First-principles data

compound	symmetry	measured	theory	remark	atomic volume [Å³/atom]
face-centered cubic lanthanum	-	volume = 37.30 Å³/atom (diffraction)	PBEsol	-	33.8
Cu3Sn	Pmmn	volume = 14.05 Å³/atom (diffraction)	PBE	-	14.6
CuZnSe$_2$	R3m	-	PET-OMAD-S (machine-learned potential)	-	21.0
GeHf$_2$O$_6$	C222	-	MACE-MPA-0 (machine-learned potential)	-	22.2
Al$_4$As$_3$P	Pm	-	PET-OMAD-S (machine-learned potential)	-	23.1
Nb$_4$C$_3$	R$\bar{3}$m	-	MEAM (force field)	-	12.9
NbTiS4	Pmn21	-	PBEsol	-	18.5
CoNi$_2$Si$_4$Ge$_2$	Imm2	-	PBE	-	13.9
SnPb3C2Ge2	R3m	-	PBEsol	-	22.8
Tl$_4$Se$_3$S	Fmm2	-	PBEsol	-	27.1
NaSbSe$_2$	C2/m	-	PBEsol	-	25.3
MoRu	Pm-3m	-	r²SCAN+D3(BJ)-ATM	doubtful	14.8
ZnTe	F-43m	volume = 28.22 Å³/atom (diffraction)	PET-OMat-S+D3(BJ) (machine-learned potential)	-	28.2
Sn3PbS4	Pm-3m	-	SevenNet-0 (machine-learned potential)	-	25.5
Hf$_2$GeSiO$_8$	I$\bar{4}$	-	SevenNet-l3i5 (machine-learned potential)	-	10.2
Ta$_2$O$_5$ (tantala)	C2/m	Ta2O5 (Pmmm): volume = 12.73 Å³/atom (diffraction)	PBE	-	18.5
SnO$_2$ (tin dioxide)	P3$_2$21	SnO2 (P42/mnm): volume = 11.92 Å³/atom (diffraction)	LDA	-	15.4
In$_2$Ga$_3$AlAs$_6$	Cm	-	PBEsol	-	24.4
SnGeSb$_2$SeTe$_4$	Cm	-	r2SCAN	-	32.4
YSc$_2$In$_2$N$_5$	Immm	-	PBEsol	-	12.4
KMo3S3	P63/m	-	PET-OMAD-S (machine-learned potential)	-	20.9
Cd$_4$Te$_3$S	P$\bar{4}$3m	-	PET-MAD-S 1.6 (machine-learned potential)	-	32.6
BaCu$_2$O$_2$	I4$_1$/amd	volume = 16.48 Å³/atom (diffraction)	PBE	-	17.0
MnFe3	P4/mmm	-	PBEsol	-	10.9